Simulation summary

Formula	Space group	System	Method	Remark	Result	lab value
tetragonal Hg$_{2}$In$_{2}$Sr	I4/mmm	with the lattice vectors of SrHg$_{2}$Al$_{2}$	PBEsol+D3(BJ)	-	density of states within about 0.2 eV of the Fermi energy 0.334 states/eV per atom	-
BiPTe2I2	Pm	-	r2SCAN+D3(BJ)	doubtful	electron effective mass m* 0.35 m_e	-
tetragonal Br$_{4}$HgLi$_{2}$	I$\bar{4}$2m	at 1 GPa	GGA-PBEsol	-	volume per atom 26.5 Å³/atom	-
galena (lead(II) sulfide)	Fm$\bar{3}$m	-	r2SCAN+rVV10	-	volume per atom 26.2 Å³/atom	volume 25.91 Å³/atom (150 K, diffraction)
MgZnTe2	P3m1	-	optPBE-vdW	-	formation enthalpy -0.69 eV atom⁻¹	-
orthorhombic AuCuGe$_{2}$La$_{2}$Zn$_{4}$	Amm2	-	HSE	-	volume per atom 19.8 Å³/atom	-
rhombohedral BHN$_{2}$Sr$_{2}$	R$\bar{3}$m	-	GGA-PBEsol	-	wavenumber of the lowest-lying optical phonon at the Brillouin zone centre (negative if imaginary) 50.91 cm⁻¹; average ε$_{∞}$ 3.789; orientationally averaged refractive index in the long-wavelength limit 1.947; signed birefringence (n$_{ε}$ − n$_{ω}$) 0.043	-
orthorhombic Ni$_{5}$Pb	Cmmm	-	r²SCAN	without LO-TO splitting	ω$_{max}$(Γ) 250 cm⁻¹	-
trigonal Cu$_{2}$Hg$_{2}$MgSr	P$\bar{3}$m1	-	GGA-PBEsol	-	wavenumber of the lowest-lying optical phonon at the Brillouin zone centre (negative if imaginary) 51.68 cm⁻¹	-
tetragonal Pb$_{7}$Se$_{8}$Sn	P4/mmm	-	PET-OMat-S (machine-learned potential)	-	modulus of rigidity (Hill average) 22.46 GPa; VRH Young's modulus 57.36 GPa; c$_{11}$ 107.0 GPa; c$_{12}$ 10.64 GPa; c$_{13}$ 10.65 GPa; c$_{33}$ 107.4 GPa	-
tetragonal CaSbSc	P4/nmm	-	GGA-PBEsol	-	c$_{33}$ 100.6 GPa; c$_{44}$ 30.16 GPa; unscreened plasma energy averaged over polarisation directions 2.127 eV; ω$_{p}$ (basal plane) 2.169 eV; ω$_{p}$ ∥ c 2.041 eV; direction-averaged ρλ 23.62 10⁻¹⁶ Ω m²	-
rhombohedral AlAs$_{4}$Ga$_{4}$P	R3m	-	GFN1-xTB (tight binding)	-	wavenumber of the lowest-lying optical phonon at the Brillouin zone centre (negative if imaginary) 38.26 cm⁻¹	-
Cu3AlNi2	P3m1	-	GGA-PBEsol	-	formation enthalpy -0.05 eV atom⁻¹	-
tetragonal FeNiPt$_{2}$	P4/mmm	-	r2SCAN+SOC	-	net magnetic moment μ 1.27 μB per atom	-
monoclinic Cd$_{4}$STe$_{4}$Zn	Cm	-	r²SCAN	-	hole effective mass (harmonic mean over directions) 0.232 m_e	-
cubic IrLiSiZr	F$\bar{4}$3m	-	TM	-	electron effective mass m* 0.46 m_e	-
triclinic Cs$_{2}$Hg$_{3}$S$_{8}$Sn$_{2}$	P$\bar{1}$	-	r2SCAN+rVV10	-	calculated E$_{g}$ (direct) 2.100 eV	-
Al2SiTe	I-42d	-	GGA-PBEsol	without LO-TO splitting	ω$_{max}$(Γ) 464 cm⁻¹	-
InAl2P3	I-4m2	+1% biaxial strain in the (001) plane	r²SCAN	-	unit-cell edge length a 4.004 Å; unit-cell parameter c 16.68 Å; volumetric mass density 3.249 g/cm³; avg. NN distance r$_{NN}$ 2.412 Å; min. Al–1NN distance 2.385 Å; maximum distance from Al to its first-shell neighbors 2.398 Å	-
monoclinic HfO$_{6}$Sr$_{2}$Zr	Pm	-	HSE	doubtful	hole effective mass (harmonic mean over directions) 3.160 m_e	-
palmierite-type Ba$_{3}$Nb$_{2}$O$_{8}$	-	(10$\bar{1}$0) plane strained biaxially by -2%	r²SCAN	doubtful: two programs disagree under PBEsol	min. Ba–1NN distance 2.520 Å	-
ScZrRuPt	F-43m	+2% biaxial strain in the (001) plane	PET-OMat-S (machine-learned potential)	without LO-TO splitting	ω$_{max}$(Γ) 254 cm⁻¹	-
rhombohedral InSc$_{3}$SeTe$_{5}$	R3m	-	vdW-DF2	-	volume per atom 33.1 Å³/atom	-
tetragonal Ba$_{4}$CaO$_{5}$	I4/m	-	GGA-PBEsol	-	formation enthalpy -2.64 eV atom⁻¹	-
Sn2PtS3Se3	Cm	-	optB88-vdW	-	electron effective mass m* 0.75 m_e	-
PdNiCuSi	I-4m2	-	GGA-PBEsol	-	density of states within about 0.2 eV of the Fermi energy 0.418 states/eV per atom; mean carrier speed at the Fermi energy 6.193 10⁵ m/s; unscreened plasma energy averaged over polarisation directions 6.752 eV; ω$_{p}$ (basal plane) 5.801 eV; ω$_{p}$ ∥ c 8.334 eV; direction-averaged ρλ 8.652 10⁻¹⁶ Ω m²	-
wurtzite-stannite copper zinc silicon sulfide	-	at 5 GPa	r2SCAN+D3(BJ)-ATM	-	average ε$_{∞}$ 6.779; orientationally averaged refractive index in the long-wavelength limit 2.604	-
tetragonal GeIr$_{3}$	I4/mcm	-	MS1	-	volume per atom 13.9 Å³/atom	-
Mg6Bi2N	Fm-3m	-	PET-OMAD-S (machine-learned potential)	-	wavenumber of the lowest-lying optical phonon at the Brillouin zone centre (negative if imaginary) 73.53 cm⁻¹	-
monoclinic As$_{4}$TaY$_{4}$Zr$_{3}$	C2/m	-	GGA-PBEsol	-	formation enthalpy -1.03 eV atom⁻¹	-
monoclinic BeSSeTeZn$_{2}$	Cm	-	GGA-PBEsol	-	wavenumber of the lowest-lying optical phonon at the Brillouin zone centre (negative if imaginary) 45.28 cm⁻¹; average ε$_{∞}$ 7.210; orientationally averaged refractive index in the long-wavelength limit 2.685	-
tetragonal NiRhSc$_{2}$	P4/mmm	-	HSE	without LO-TO splitting	ω$_{max}$(Γ) 319 cm⁻¹	-